DFT results

DFT-PBEsol predicts that Na2HfBr6 [C2/m] has a static ε_r of 8.9.
DFT-r2SCAN predicts that barium zirconate [R-3] has a static ε_r of 15.1. When BaZrO3 (cubic perovskite, Pm-3m) is measured, the static permittivity is 40 (ceramic, 10 K, dielectric spectroscopy).
DFT-r2SCAN predicts that La2AlInO6 [R-3] has a static ε_r of 30.8.
DFT-r2SCAN gives BaCaGa4O8 [Imm2] (under 20 GPa) a static ε_r of 8.8.
DFT-r2SCAN gives MgCd2HgS4 [Pm] (+2.4% uniaxial strain along [001]) a static ε_r of 10.4.
DFT-PBEsol predicts that BiInS3 [P21/m] has a static ε_r of 33.0.
DFT-PBEsol gives Ba2Ag5LaSe5S [Cm] (-0.5% biaxial strain in the (010) plane) (remark: doubtful) a static ε_r of 15.8.
DFT-PBEsol predicts that BaCa3Te4 [P4/mmm] has a static ε_r of 14.7.
DFT-r2SCAN gives Na2LaO6I [R-3] (+1% biaxial strain in the (11-20) plane) a static ε_r of 16.4.
DFT-PBEsol predicts that NaBaAgSnTeS3 [P1] has a static ε_r of 13.4.
DFT-PBEsol predicts that YLuNbAsO8 [I-4m2] has a static ε_r of 11.7.
DFT-PBEsol gives SrAlGaS2Se2 [Ama2] a static ε_r of 9.7.